Simulation summary

| Crystal | Symmetry | Functional | Remark | Result | measured |
|---|---|---|---|---|---|
| GdTa₃O₉ | No. 15 | r²SCAN+rVV10 | the magnetic order is undecided | largest atomic magnetic moment 6.85 μB; spontaneous magnetization 0.31 T; energy by which FM order is favored over the best competing order 0.0 meV per magnetic atom | - |
| Mg3IrO6 | R3 | DFT-r2SCAN | the magnetic order is undecided | largest atomic magnetic moment 1.14 μB; spontaneous magnetization 0.00 T | - |
| Mn4Fe2Ga3 | C2/m | DFT-r2SCAN | - | largest atomic magnetic moment 3.47 μB; spontaneous magnetization 1.79 T; abs(P(EF)) 34 %; energy by which FM order is favored over the best competing order 14 meV per magnetic atom | - |
| NbNi4Rh | F-43m | DFT-r2SCAN | - | largest atomic magnetic moment 0.46 μB; spontaneous magnetization 0.29 T; abs(P(EF)) 22 %; energy by which FM order is favored over the best competing order 12 meV per magnetic atom | - |
| Nd₂Fe₁₅Co₂ | No. 166 | DFT-r2SCAN | 4f moments left out | largest atomic magnetic moment 2.86 μB; spontaneous magnetization 1.84 T; abs(P(EF)) 53 %; energy by which FM order is favored over the best competing order 141 meV per magnetic atom | - |
| AuBe5-type ZrNi5 | F-43m | DFT-r2SCAN | - | largest atomic magnetic moment 0.72 μB; spontaneous magnetization 0.25 T; abs(P(EF)) 60 %; energy by which FM order is favored over the best competing order 67 meV per magnetic atom | - |
| SnVO₄ | No. 2 | r²SCAN+U | the magnetic order is undecided | largest atomic magnetic moment 0.81 μB; spontaneous magnetization 0.18 T | - |
| U₂CoAl₄Ge₂ | No. 139 | DFT-r2SCAN | - | largest atomic magnetic moment 2.35 μB; spontaneous magnetization 0.00 T; abs(P(EF)) 0.00 %; energy by which FM order is favored over the best competing order -61 meV per magnetic atom | - |
| Lu11Y12PdO24(O2)12 | Cm | DFT-r2SCAN | the magnetic order is undecided | largest atomic magnetic moment 1.51 μB; spontaneous magnetization 0.04 T; energy by which FM order is favored over the best competing order 0.0 meV per magnetic atom | - |
| NiCo8Rh15S32 | R-3m | DFT-r2SCAN | the magnetic order is undecided | largest atomic magnetic moment 2.11 μB; spontaneous magnetization 0.01 T | - |
| Tl2V3O8 | P4bm | r²SCAN+U | the magnetic order is undecided | largest atomic magnetic moment 0.66 μB; spontaneous magnetization 0.05 T; energy by which FM order is favored over the best competing order 0.0 meV per magnetic atom | - |
| Hf₁₄ZrTcO₃₂ | No. 1 | DFT-r2SCAN | the magnetic order is undecided | largest atomic magnetic moment 1.67 μB; spontaneous magnetization 0.06 T; energy by which FM order is favored over the best competing order 0.0 meV per magnetic atom | - |
| Sr₆TaO₈ | No. 225 | DFT-r2SCAN | the magnetic order is undecided | largest atomic magnetic moment 0.02 μB; spontaneous magnetization 0.04 T; abs(P(EF)) 60 % | - |
| η-Ti₃Cu₃O | - | DFT-r2SCAN | - | largest atomic magnetic moment 0.26 μB; spontaneous magnetization 0.19 T; abs(P(EF)) 13 %; energy by which FM order is favored over the best competing order 14 meV per magnetic atom | - |
| Ti₃Ge | No. 82 | r²SCAN+rVV10 | the magnetic order is undecided | largest atomic magnetic moment 0.30 μB; spontaneous magnetization 0.00 T; abs(P(EF)) 0.00 %; energy by which FM order is favored over the best competing order -3 meV per magnetic atom | - |
| MgVO3 | Pnma | r²SCAN+U | - | largest atomic magnetic moment 0.78 μB; spontaneous magnetization 0.00 T; energy by which FM order is favored over the best competing order -13 meV per magnetic atom | - |
| Cd₃₁Be₈RhTe₄₀ | No. 1 | r²SCAN+rVV10 | - | largest atomic magnetic moment 1.51 μB; spontaneous magnetization 0.00 T; energy by which FM order is favored over the best competing order -3 meV per magnetic atom | - |
| SmMnSi2 | Cmcm | DFT-r2SCAN | 4f moments left out | largest atomic magnetic moment 3.13 μB; spontaneous magnetization 0.00 T; abs(P(EF)) 0.00 %; energy by which FM order is favored over the best competing order -50 meV per magnetic atom | net moment 0.475 μB/atom (extrapolated to infinite field, at 4.2 K, by magnetic measurements, on a polycrystal) |
| GdAlF₆ | No. 225 | DFT-r2SCAN | the magnetic order is undecided | largest atomic magnetic moment 6.85 μB; spontaneous magnetization 0.63 T; energy by which FM order is favored over the best competing order 0.0 meV per magnetic atom | - |
| Sr₄Sn₁₁TaO₁₆ | No. 1 | DFT-r2SCAN | - | largest atomic magnetic moment 0.16 μB; spontaneous magnetization 0.00 T; energy by which FM order is favored over the best competing order -2.7 meV per magnetic atom | - |
| Fe₂Be₃B | No. 166 | DFT-r2SCAN | - | largest atomic magnetic moment 2.43 μB; spontaneous magnetization 1.09 T; abs(P(EF)) 39 %; energy by which FM order is favored over the best competing order 114 meV per magnetic atom | - |
| V(SH)S | No. 6 | DFT-r2SCAN | the magnetic order is undecided | largest atomic magnetic moment 1.69 μB; spontaneous magnetization 0.00 T; abs(P(EF)) 0.00 % | - |
| Hf2Cu2In | P42/mnm | DFT-r2SCAN | the magnetic order is undecided | largest atomic magnetic moment 0.11 μB; spontaneous magnetization 0.06 T; abs(P(EF)) 20 %; energy by which FM order is favored over the best competing order 2 meV per magnetic atom | - |
| KV4O10 | Cmcm | DFT-r2SCAN | the magnetic order is undecided | largest atomic magnetic moment 0.24 μB; spontaneous magnetization 0.00 T; abs(P(EF)) 0.00 %; energy by which FM order is favored over the best competing order -1 meV per magnetic atom | - |
| LiNiBO₃ | No. 174 | r²SCAN+U | the magnetic order is undecided | largest atomic magnetic moment 1.67 μB; spontaneous magnetization 0.14 T; energy by which FM order is favored over the best competing order -5 meV per magnetic atom | - |
| LiMnP3O9 | P-6c2 | r²SCAN+U | - | largest atomic magnetic moment 4.34 μB; spontaneous magnetization 0.00 T; energy by which FM order is favored over the best competing order -2 meV per magnetic atom | - |
| In2IrO6 | P321 | DFT-r2SCAN | - | largest atomic magnetic moment 1.08 μB; spontaneous magnetization 0.00 T; energy by which FM order is favored over the best competing order -71 meV per magnetic atom | - |
| Pb₈Ge₇VF₄₈ | No. 2 | PBE0 | the magnetic order is undecided | largest atomic magnetic moment 0.77 μB; spontaneous magnetization 0.01 T | - |
| NbMnB₃ | No. 63 | DFT-PBEsol | - | largest atomic magnetic moment 1.58 μB; spontaneous magnetization 0.00 T; abs(P(EF)) 0.00 %; energy by which FM order is favored over the best competing order -13 meV per magnetic atom | - |
| Co4Au5 | I4/mmm | DFT-r2SCAN | the magnetic order is undecided | largest atomic magnetic moment 2.08 μB; spontaneous magnetization 0.00 T; abs(P(EF)) 0.00 %; energy by which FM order is favored over the best competing order -1 meV per magnetic atom | - |
| Y₃Zr₂N₄ | No. 164 | DFT-r2SCAN | - | largest atomic magnetic moment 0.12 μB; spontaneous magnetization 0.00 T; abs(P(EF)) 0.00 % | - |
| Sc₂CoAgSn₂ | No. 156 | r²SCAN+rVV10 | - | largest atomic magnetic moment 1.54 μB; spontaneous magnetization 0.00 T; abs(P(EF)) 0.00 %; energy by which FM order is favored over the best competing order -69 meV per magnetic atom | - |